Simulation summary

PBE+D3(BJ) gives Si substituting for Sb (5-fold site) in Sb2SSeI2 (space group Pmn21) (1 in 8) a length of lattice vector a of 4.043 Å, a b lattice parameter of 8.561 Å, a unit cell dimension c of 10.22 Å, a mean distance between the dopant and its 5 nearest neighbours of 2.627 Å and a ΔV/V (per-atom volumes) of -1.120 %.
DFT-r2SCAN gives zeta′-Au<sub>5</sub>Sn a length of lattice vector a of 5.107 Å and a unit cell dimension c of 14.67 Å. Measurements on it find a = 5.092, c = 14.333 Å (diffraction).
DFT-PBE predicts that In6P5Sb (space group Pm) has a length of lattice vector a of 7.448 Å, a b lattice parameter of 4.286 Å and a unit cell dimension c of 10.52 Å.
DFT-PBEsol predicts that CsRbClBr (space group P4mm) has a length of lattice vector a of 4.065 Å, a unit cell dimension c of 8.164 Å, a crystallographic density D<sub>x</sub> of 4.108 g/cm3, a ⟨d<sub>NN</sub>⟩ of 3.482 Å and an average distance d<sub>avg</sub> from Br to the 14 nearest atoms of 3.784 Å.
DFT-r2SCAN gives Ti<sub>4</sub>NbC<sub>2</sub>N<sub>3</sub> (space group R3m) a length of lattice vector a of 3.050 Å and a unit cell dimension c of 37.36 Å.
DFT-PBEsol gives CoAlO<sub>3</sub> (space group R-3) a length of lattice vector a of 4.786 Å, a unit cell dimension c of 12.85 Å, a crystallographic density D<sub>x</sub> of 5.233 g/cm3, a ⟨d<sub>NN</sub>⟩ of 1.863 Å and a minimum distance between any two atoms of 1.854 Å.
rev-vdW-DF2 gives Hg substituting for Al in AlB3N4 (space group Pm) (1 in 4) a length of lattice vector a of 4.521 Å, a b lattice parameter of 2.603 Å, a unit cell dimension c of 5.505 Å, a mean distance between the dopant and its 4 nearest neighbours of 2.194 Å and a ΔV/V (per-atom volumes) of 5.268 %.
DFT-PBEsol predicts that Sn substituting for Ga (site 2 of 2) in InGa2Al3P6 (space group Cm) (1 in 6) has a length of lattice vector a of 14.49 Å, a b lattice parameter of 3.965 Å, a unit cell dimension c of 9.290 Å, a mean distance between the dopant and its 4 nearest neighbours of 2.545 Å and a ΔV/V (per-atom volumes) of 1.587 %.
DFT-PBE predicts that C substituting for N (next to 4 Sc and 2 Y) in YSc2N3 (space group Cmcm) (8.33% C) has a length of lattice vector a of 4.675 Å, a b lattice parameter of 13.97 Å, a unit cell dimension c of 4.691 Å, a mean distance between the dopant and its 6 nearest neighbours of 2.360 Å and a ΔV/V (per-atom volumes) of 0.931 %.
DFT-r2SCAN gives zinc-blende Si<sub>0.5</sub>Ge<sub>0.5</sub> a length of lattice vector a of 5.545 Å.
DFT-r2SCAN gives fluorite-type MgF2 (space group Fm-3m) a length of lattice vector a of 4.904 Å, a crystallographic density D<sub>x</sub> of 3.509 g/cm3, a ⟨d<sub>NN</sub>⟩ of 2.123 Å and an average distance d<sub>avg</sub> from Mg to the 8 nearest atoms of 2.123 Å. As measured, MgF2 (P42/mnm) has a density of 3.17 g/cm³ (ceramic, hot-pressed).
DFT-PBE gives HfZr4O10 (space group I4/m) a length of lattice vector a of 8.083 Å and a unit cell dimension c of 5.112 Å.
DFT-PBE gives AgCuS (space group Pnma) a length of lattice vector a of 8.336 Å, a b lattice parameter of 4.024 Å and a unit cell dimension c of 6.645 Å.
DFT-PBE predicts that zinc-site indium (InZn) (site 2 of 3) in BeZnO<sub>2</sub> (space group P3m1) (x_In = 16.7%) has a length of lattice vector a of 2.993 Å, a unit cell dimension c of 15.29 Å, a mean distance between the dopant and its 4 nearest neighbours of 2.191 Å and a ΔV/V (per-atom volumes) of 3.285 %.
DFT-PBE predicts that carbon-site fluorine (FC) (site 4 of 4) in Si<sub>2</sub>C<sub>3</sub> (space group I-4m2) (1 out of 30) has a length of lattice vector a of 2.964 Å, a unit cell dimension c of 21.86 Å, a mean distance between the dopant and its 4 nearest neighbours of 2.154 Å and a ΔV/V (per-atom volumes) of 0.568 %.
DFT-PBE predicts that tungsten-site vanadium in ordered W<sub>0.5</sub>Mo<sub>0.5</sub>O<sub>3</sub> (space group P4mm) (doped at 1 in 4, biaxially strained by -1.5% in the (001) plane) has a length of lattice vector a of 5.251 Å, a unit cell dimension c of 4.205 Å, a mean distance between the dopant and its 5 nearest neighbours of 1.822 Å and a ΔV/V (per-atom volumes) of 0.836 %.
DFT-PBEsol gives GaTaO<sub>4</sub> (space group I4<sub>1</sub>/amd) a length of lattice vector a of 6.427 Å, a unit cell dimension c of 6.401 Å, a crystallographic density D<sub>x</sub> of 7.905 g/cm3, a ⟨d<sub>NN</sub>⟩ of 1.844 Å and a minimum distance between any two atoms of 1.810 Å.
DFT-PBEsol gives rock-salt SrTe (space group Fm-3m) a length of lattice vector a of 6.614 Å, a crystallographic density D<sub>x</sub> of 4.940 g/cm3, a ⟨d<sub>NN</sub>⟩ of 3.307 Å and an average distance d<sub>avg</sub> from Te to the 6 nearest atoms of 3.307 Å. Measurements on SrTe (Fm-3m) find a = 6.65 Å (rock salt) and a density of 4.83 g/cm³ (rock-salt).
DFT-PBE gives InGaS<sub>3</sub> (space group R32) a length of lattice vector a of 6.448 Å and a unit cell dimension c of 17.31 Å.
DFT-PBEsol predicts that CoPtSi<sub>2</sub> (space group Pmn2<sub>1</sub>) has a length of lattice vector a of 3.421 Å, a b lattice parameter of 5.246 Å and a unit cell dimension c of 5.872 Å.
DFT-PBEsol gives a nanosheet of ordered GaTe<sub>0.5</sub>S<sub>0.5</sub> a length of lattice vector a of 3.829 Å, a ⟨d<sub>NN</sub>⟩ of 2.470 Å, an out-of-plane distance between the outermost atoms of 4.799 Å and an average distance d<sub>avg</sub> from S to the 3 nearest atoms of 2.418 Å.
DFT-r2SCAN gives Zr substituting for Hf in HfMoCN (space group P3m1) (1 in 9) a length of lattice vector a of 2.993 Å, a unit cell dimension c of 5.766 Å, a mean distance between the dopant and its 6 nearest neighbours of 2.332 Å and a ΔV/V (per-atom volumes) of 0.202 %.
DFT-PBEsol predicts that zinc-blende CuCl (space group F-43m) has a length of lattice vector a of 5.294 Å. Experiment gives CuCl (F-43m) a = 5.406 Å (γ, cubic, 298 K).
DFT-PBEsol gives Fe<sub>3</sub>CoB<sub>4</sub> (space group Amm2) a length of lattice vector a of 6.018 Å, a b lattice parameter of 2.803 Å and a unit cell dimension c of 7.289 Å.